Computed values

PET-MAD-S 1.6+D3(BJ) (machine-learned potential) run on Cu₈SF₆ (R3̄) (remark: doubtful: it relaxed to a cell whose proportions differ from the given one's by over 8%) finished: formation energy from the elements = -0.9 eV per atom
DFT-HSE06 run on MnFe4Al3 (P4/mmm) (remark: doubtful: it relaxed to a cell whose proportions differ from the given one's by over 8%) finished: mean atomic volume = 14 Å^3/atom
DFT-r2SCAN run on Ag₁₂In₃Au (Fmm2) finished: calculated E_gap = 0.0 eV
r2SCAN+D3(BJ) run on Hf₃S₄Te₂ (P3̄m1) finished: formation energy from the elements = -1.6 eV per atom
MACE-MPA-0 (machine-learned potential) run on VGa2 (P6222) (remark: doubtful: the cell is unstable against strain in DFT) finished: B_0 = 123 GPa
DFT-PBEsol run on CaAu₄In₂Sn (R3̄m) finished: lattice parameter along the a axis = 4.788 angstrom, lattice parameter c = 25.20 angstrom, density = 11.72 g/cm^3, avg. NN distance r_NN = 2.909 angstrom
DFT-r2SCAN run on Pd₁₂AuSn₃ (P4/mmm) (remark: doubtful: the average over energy may be far from the value at the Fermi level itself, and can even change the other way) finished: DOS near E_F (about ±0.4 eV) = 0.668 states/eV per atom
DFT-PBEsol run on LaScP₂ (R3̄m), lattice fixed to that of LaYP₂ finished: calculated E_gap = 0.0 eV
PET-MAD-S 1.6+D3(BJ) (machine-learned potential) run on C₈H₁₆N₂O₈S₂ (P1̄) finished: mean atomic volume = 9 Å^3/atom [measured: volume 9.32 Å³/atom (295 K, diffraction)]
DD-r2SCANH run on C₆H₁₂Cl₂HgN₄Se₃ (P1̄) finished: calculated E_gap = 4.5 eV
r2SCAN+SOC run on Ti₃MoPb₂ (Cmmm) finished: DOS near E_F (about ±0.2 eV) = 0.811 states/eV per atom
DFT-r2SCAN run on Fe₂Cu₃Ge (P6₃/mmc) finished: formation energy from the elements = 0.1 eV per atom